First-principles data

r2SCAN+D3 gives portlandite (calcium dihydroxide) a computed band gap of 5.00 eV.
B3LYP predicts that geikielite (magnesium titanium trioxide) [R-3, #148] (remark: the highest of several in any direction) has a LO phonon at Γ of 817 cm⁻¹.
r2SCAN+U predicts that Be3Mn4Si3O12S [P-43n, #218] has a bulk modulus of 121 GPa. Measurements on Be3Mn4Si3O12S (P-43n) find a bulk modulus of 111 GPa (helvite, single crystal, single-crystal compression).
PBE0 gives hexagonal Pd2Ge [P-62m, #189] a net moment of 0.00 μB/atom.
revPBE predicts that RTA (RbTiO(AsO4)) [Pna21, #33] has a static permittivity of 18.8.
DFT (r2SCAN) predicts that Laves phase CsBi2 has a longitudinal speed of sound of 2.38 km/s, a transverse speed of sound of 1.19 km/s and a Debye temperature of 116 K. As measured, CsBi2 (Fd-3m) has a Debye temperature of 123 K (single crystal, calorimetric, low-temperature specific heat).
hybrid DFT (HSE06) gives protonated trititanate (Ti3O5(OH)2) [C2/m, #12] a computed least direct gap of 4.97 eV. In the lab, Ti3O5(OH)2 (layered trititanate, C2/m) shows a band gap of 3.65 eV (nanostructure, UV-vis diffuse reflectance).
LAK predicts that A15 Cr3Ga (remark: in its own antiferromagnetic order) has a net moment of 0.00 μB/atom.
optB88-vdW gives CeNi2Al3 [P6/mmm, #191] a volume of 16.3 Å³/atom.
DFT (r2SCAN) predicts that CsSbSe2 [P21/c, #14] has a volume of 36.9 Å³/atom. In experiments on CsSbSe2 (P21/c), the volume is 35.65 Å³/atom (diffraction).
rVV10 predicts that KEuPSe4 [P21/m, #11] has a net moment of 0.98 μB/atom.
mTASK predicts that Cs5P5Se12 [P-4, #81] (using the r2SCAN-rVV10 relaxed structure) has a computed band gap of 2.41 eV. When it is measured, the optical gap is 2.17 eV (approximate absorption edge).